Er1 Zn1 [Pm-3m], in the LaZn lattice by CHGNet 0.3.0 (machine-learned potential) (remark: without LO-TO splitting) → highest phonon wavenumber at q = 0 (without LO–TO splitting) 63 cm⁻¹
Cd3 S2 Se1 [P3m1], -1% isotropic strain within the (10-10) plane by PBEsol → effective mass of electrons 0.09 mₑ
Cd2SnO4 [Fd-3m] by HSE06@PBE → calculated VBM–CBM gap 1.53 eV
Fe1 O6 Rb1 Zr2 [Amm2] by r2SCAN (remark: not the ground state) → calculated VBM–CBM gap 1.41 eV
zinc-blende CdTe [F-43m], +1% biaxial strain in the (111) plane by GW (G₀W₀@PBE) → calculated minimum direct band gap 1.315 eV; vs measured: unstrained CdTe (sphalerite, F-43m): band gap = 1.5 eV (at Γ)
GaB2As2Sb [P3m1] by B3PW91 → calculated minimum direct band gap 1.365 eV
LaCo3As3 [P63/mmc] by PBE → maximum site-projected spin moment 0.000 μB
Al3 Hf1 Ni3 Zr2 [Amm2] by PBE → electronic DOS in a window of about ±0.2 eV centered on the Fermi energy 0.449 states/eV per atom
Cr2 Te3 [R-3] by PBE → magnetic moment per atom 1.21 μB/atom; vs measured: CrTe1.5 (alloy, P-31c): saturation moment per atom = 0.72 μB (5 K, magnetisation isotherm)
In2 S1 Se1 [P3m1] by PBE+D3(BJ) → calculated VBM–CBM gap 0.50 eV
Cu1 Li1 Na2 Se2 [P-6m2] by r2SCAN → calculated VBM–CBM gap 0.79 eV
O8 Si1 Sn3 [R-3] by PBE → crystal density 6.789 g/cc, average nearest-neighbor distance 1.922 Å, lattice constant a 6.977 Å, cell parameter along the c axis 8.916 Å, mean distance d_avg of the 6 nearest atoms from the Si site 1.849 Å
hcp La by MACE-MPA-0 (machine-learned potential) (remark: without LO-TO splitting) → highest phonon wavenumber at q = 0 (without LO–TO splitting) 61 cm⁻¹
WP [P-6m2] by r2SCAN → electronic DOS in a window of about ±0.2 eV centered on the Fermi energy 0.352 states/eV per atom, mean Fermi speed 7.209 10⁵ m/s
AgGaSSe [R3m] by r2SCAN+D3(BJ) → formation energy -0.15 eV atom⁻¹
Cd4 S1 Se1 Te2 [P-42m] by Stillinger-Weber (force field) (remark: without LO-TO splitting) → highest phonon wavenumber at q = 0 (without LO–TO splitting) 340 cm⁻¹